wurtzite BeTe (P63mc), -2.4% biaxial strain in the (0001) plane by PBE (remark: without LO-TO splitting) => ω_max(Γ) 508 cm^-1; vs observed: BeTe (F-43m): highest zone-centre phonon = 461 cm⁻¹ (film, Raman scattering)
In3Ga2Sb5 (R3m) by MACE-MPA-0 (machine-learned potential) (remark: without LO-TO splitting) => ω_max(Γ) 194 cm^-1
InGaPSb (Pmm2) by PBEsol (remark: without LO-TO splitting) => ω_max(Γ) 299 cm^-1
ScInAl2N4 (I-4) by PBEsol (remark: without LO-TO splitting) => ω_max(Γ) 670 cm^-1